Calculated properties

Crystal & Method & Remark & Result & experimental value \\
\hline
alpha-iron & r2SCAN & - & elastic constant C12 152.2 GPa; elastic constant C44 109.1 GPa; largest spin moment on one atom 2.821 μB; transverse speed of sound in a polycrystal 2.975 km/s; elastic Debye temperature 434.6 K & C12 = 141 GPa (α, bcc, single crystal, 298 K), C44 = 116 GPa (bcc, 250 K), ordered moment = 2.2 μB (for Fe, polarized neutron diffraction), transverse speed of sound = 3230 m/s (from measured elastic properties), Debye temperature = 470 K (α (bcc), ferromagnetic) \\
face-centered cubic cobalt & PBE & doubtful & elastic constant C12 172.7 GPa; Poisson's ratio (Hill average) 0.289; longitudinal speed of sound in a polycrystal 6.277 km/s & C12 = 160 GPa (298 K), Poisson's ratio = 0.337 (β (fcc), 298 K); Co (fcc + hcp): longitudinal speed of sound = 5.749 km/s (polycrystal, cast, mixed 33% fcc and 67% hcp) \\
nickel (Ni) & r2SCAN & - & elastic constant C12 171.6 GPa; elastic constant C44 147.4 GPa; largest spin moment on one atom 0.821 μB & C12 = 147.3 GPa (fcc), C44 = 118.5 GPa (298 K), ordered moment = 0.6 μB (for Ni, reduced to saturation at 0 K) \\